Computed values

Within PET-OMat-S (machine-learned potential), ordered Cd0.125Hg0.5Zn0.375S [P3m1] is found to have a volume of 24.2 Å³/atom. Fr2RbH3 [I4/mmm] (biaxial ε_∥ = -2%, (100) plane) was studied in revTPSS, where its volume equals 30.9 Å³/atom. Within DFT (PBEsol), rock-salt CaO [Fm-3m] (biaxial ε_∥ = +2%, (110) plane) is found to have a volume of 14.0 Å³/atom. When unstrained CaO (Fm-3m) is measured, the volume is 13.95 Å³/atom (298 K, diffraction). Within DFT (PBEsol), Ba2MgInZn2Ga4 [C222] (biaxial ε_∥ = -1.5%, (001) plane) is found to have a volume of 22.5 Å³/atom. Within PET-OMat-S (machine-learned potential), Cd2AlAsN4 [Pmn2_1] is found to have a volume of 13.4 Å³/atom. PdFe8 [I4/mmm] was studied in PET-OMat-S (machine-learned potential), where its volume equals 12.2 Å³/atom. ordered Al0.5Ga0.5P [P-4m2] ((3,3) superlattice) was studied in DFT (PBEsol), where its volume equals 20.3 Å³/atom. Within PET-OMat-S (machine-learned potential), HfNbInAl [P4mm] is found to have a volume of 19.2 Å³/atom. Within HSE06 hybrid DFT, AuLiCu2 [P4/mmm] is found to have a volume of 13.5 Å³/atom. Within DFT-LDA, MgCd2S2Se [Imm2] (at 2 GPa) is found to have a volume of 23.7 Å³/atom. HgTl2PbCl4 [C2/m] (biaxial ε_∥ = -3%, (100) plane) was studied in SevenNet-l3i5 (machine-learned potential), where its volume equals 33.6 Å³/atom. Within r2SCAN meta-GGA, In2GaAsSb2 [P3m1] (biaxial ε_∥ = +1.5%, (0001) plane) is found to have a volume of 31.5 Å³/atom.